DFT results

Compound & Symmetry & Case & Functional & Remark & Result & observed \\
\hline
monoclinic BiSbSTe2 & C2/m, #12 & - & PBE+D3(BJ) & - & ΔEf -0.27 eV per atom & - \\
monoclinic ordered Ge1.5Si1.5N4 & C2, #5 & - & mBJ & - & calculated largest gap near EF 4.231 eV; calculated energy of the lowest unoccupied state relative to the highest occupied state 4.231 eV & - \\
GaAlP2 & R3m & (11-20) surface, 7.7 Å film & GGA-PBE & doubtful: it includes the strain energy of another functional's geometry & γ_surf 0.84 J/m² & - \\
TiNiSi4 & R-3m & (11-20) surface, 5.5 Å film & GGA-PBE & - & average distance from each atom to its closest neighbor 2.351 angstrom; slab thickness d between the centres of the outermost atoms 3.821 angstrom; minimum distance between any two atoms 2.281 angstrom & - \\
CuAl2-type FeZr2 & - & neutral Zr_i, 24-atom cell & GGA-PBEsol & - & density of electronic states g(E) within roughly 0.4 eV on either side of the Fermi level 1.093 states/eV per atom & - \\
monoclinic aluminum chloride & C2/m, #12 & two-dimensional structure, 3 layers & r2SCAN+D3(BJ) & - & direction-averaged hole mass mh (harmonic mean) 1.820 m_0 & - \\
(110)-oriented cubic Cu2Co surface & Fm-3m, #225 & 5.9 Å film & GGA-PBE & - & average distance from each atom to its closest neighbor 2.364 angstrom; slab thickness d between the centres of the outermost atoms 4.024 angstrom; minimum distance between any two atoms 2.341 angstrom & - \\
(11-20)-oriented 2H-copper indium oxide surface & - & 5.0 Å film & GGA-PBEsol & - & average distance from each atom to its closest neighbor 1.878 angstrom; slab thickness d between the centres of the outermost atoms 3.266 angstrom; minimum distance between any two atoms 1.794 angstrom & - \\
AgCuCl2 & P3m1 & (11-20) surface, 7.9 Å film & GGA-PBE & - & electron affinity 4.08 eV & - \\
trigonal WNbSSe3 & P3m1, #156 & neutral V_Nb, 24-atom cell, from the pure elements & PBE+D3(BJ) & - & energy of formation 4.83 eV & - \\
rutile SnO2 & P42/mnm & (100) surface, 9.5 Å film & LDA & - & calculated direct gap Eg,dir 1.593 eV & bulk SnO2 (P42/mnm): band gap 3.6 eV (bulk) \\
KCu4Se3 & P4/mmm & Cs substituting for K, 1 in 4 & GGA-PBEsol & - & density of electronic states g(E) within roughly 0.4 eV on either side of the Fermi level 0.469 states/eV per atom & - \\
Sn2SiC & R3m & - & GGA-PBE & - & calculated VBM–CBM gap 0.00 eV & - \\
Zn2SeTe & R3m & Cd substituting for Zn (next to 1 Se and 3 Te), 1 in 14 & GGA-PBE & - & lattice parameter along the a axis 4.241 angstrom; c lattice constant 20.77 angstrom; doped-site bond distance d_avg, averaged over the 4 nearest neighbours 2.748 angstrom; ΔV_atom/V_atom 1.554 % & - \\
cubic magnesium phosphide & Pn-3m, #224 & - & PW91 & - & direction-averaged hole mass mh (harmonic mean) 0.635 m_0 & - \\
tetragonal Sn3CaSe2S2 & P4/mmm, #123 & - & vdW-DF-C09 & - & modulus of rigidity (Hill average) 32.01 GPa; Young's modulus (Voigt–Reuss–Hill average) 81.26 GPa & - \\
fergusonite yttrium niobate & C2/c, #15 & - & r2SCAN+rVV10 & - & calculated largest gap near EF 4.112 eV; calculated energy of the lowest unoccupied state relative to the highest occupied state 4.112 eV & band gap 4.1 eV (powder, absorption edge and luminescence excitation) \\
(001)-oriented orthorhombic dicobalt silicide surface & - & 10.5 Å film & GGA-PBEsol & - & workfunction 4.75 eV & - \\
rhombohedral zinc thiogallate & R-3m, #166 & two-dimensional structure, 1 layer & LDA & - & direction-averaged hole mass mh (harmonic mean) 0.561 m_0 & - \\
HgTe & F-43m & (110) surface, 9.4 Å film & GGA-PBE & - & average distance from each atom to its closest neighbor 2.805 angstrom; slab thickness d between the centres of the outermost atoms 7.596 angstrom; minimum distance between any two atoms 2.802 angstrom & - \\
(010)-oriented monoclinic Ge5C3 surface & Cm, #8 & 5.0 Å film & GGA-PBEsol & - & ionization energy 4.78 eV & - \\
(110)-oriented cubic PdZnMg2 surface & Fm-3m, #225 & 6.9 Å film & rev-vdW-DF2 & - & density of electronic states g(E) within roughly 0.2 eV on either side of the Fermi level 0.422 states/eV per atom & - \\
(11-20)-oriented rhombohedral Al3ZnC3 surface & R3m, #160 & 8.4 Å film & r²SCAN & doubtful: it includes the strain energy of another functional's geometry & γ_surf 1.93 J/m² & - \\
(110)-oriented CsCl-type ruthenium monosilicide surface & Pm-3m, #221 & 10.3 Å film & GGA-PBEsol & - & average distance from each atom to its closest neighbor 2.473 angstrom; slab thickness d between the centres of the outermost atoms 8.303 angstrom; minimum distance between any two atoms 2.427 angstrom & - \\
full-Heusler GaMnCo2 & - & - & GGA-PBEsol & - & density of electronic states g(E) within roughly 0.2 eV on either side of the Fermi level 0.557 states/eV per atom; ⟨vF⟩ 1.899 10⁵ m/s; DOS spin polarization near EF 75.42 %; largest local spin magnetic moment μ_spin 2.575 μB & ordered moment 3 μB (L21, for Mn) \\
Ta4NbC5 & R-3m & - & PET-OMAD-S (machine-learned potential) & - & ΔEf -0.68 eV per atom & - \\
(110)-oriented tetragonal Cu5Ni surface & P4/mmm, #123 & 3.6 Å film & GGA-PBE & - & density of electronic states g(E) within roughly 0.2 eV on either side of the Fermi level 0.782 states/eV per atom & - \\
zinc-blende Sn0.5Ge0.5 & - & In_Sn, 1 in 16 & GGA-PBEsol & - & energy of substitution 0.27 eV & - \\
tetragonal iron selenide & P4/nmm, #129 & - & rev-vdW-DF2 & doubtful & mean atomic volume 18.1 Å3/atom & volume 19.68 Å³/atom (293 K, diffraction) \\
(110)-oriented orthorhombic Ga2NbTi surface & Pmmm, #47 & 9.1 Å film & LDA & - & γ_surf 1.83 J/m² & - \\
monoclinic W3S4Se2 & Cm, #8 & - & SevenNet-0+D3(BJ) (machine-learned potential) & - & incompressibility 70 GPa & - \\
orthorhombic HfGe2TiO8 & Cmmm, #65 & vanadium atom occupying a germanium lattice site, 1 in 4 & GGA-PBE & - & net μ_spin per cell 1 μB; largest local spin magnetic moment μ_spin 0.773 μB & - \\